Simulation summary

Crystal	Symmetry	Case	Method	Calculated band gap [eV]	lab value
orthorhombic ZrGeO4	Cmmm	(001) plane strained biaxially by +3%, remaining dimensions unchanged	MS2	1.54	-
triclinic SnSc2Si3O11	P1	-	DD-r2SCANH	7.27	-
tetragonal HgMg2N2	I4/mmm	-	PBEsol+D3(BJ)	0.00	-
rhombohedral AlInS3	R3c	-	HSE06	2.58	-
CdI2-type HfS2	-	[1-100], [11-20] shear strain component = +4.5%	rVV10	0.93	unstrained HfS2 (1T octahedral layered, P-3m1): band gap 1.96 eV
cubic ordered Zr0.5Hf0.5Zn2	F-43m	at the lattice parameters of ZrTiZn4	PBEsol	0.00	-
triclinic H2GaBr5	P1	-	DD-r2SCANH	6.31	-
rhombohedral ordered Mg0.5Hg0.5S0.75Se0.25	R3m	(11-20) plane strained biaxially by -3%	HSE06	1.07	-
LaGa2Al2	I4/mmm	-	HSE06	0.00	-
tetragonal YBaF5	P4/mmm	(001) plane strained biaxially by -1.5%	r2SCAN+D3(BJ)	7.37	-
cubic Ta3HfP4	Pm-3m	-	LDA	0.00	-
tetragonal GaBP2	P-4m2	uniaxial [001] strain of -0.5%	HSE06	1.25	-
orthorhombic ordered BaMgSe0.5S1.5	Pmm2	+2% [001] uniaxial strain, lateral dimensions fixed	PBEsol	1.97	-
cubic IrPTe	P213	-	r2SCAN	1.14	-
Ca2HfS4	I4/mmm	-	r2SCANh	1.13	-
tetragonal InPdAgSc	I-4m2	at the lattice parameters of ScIrPdIn	HSE06	0.00	-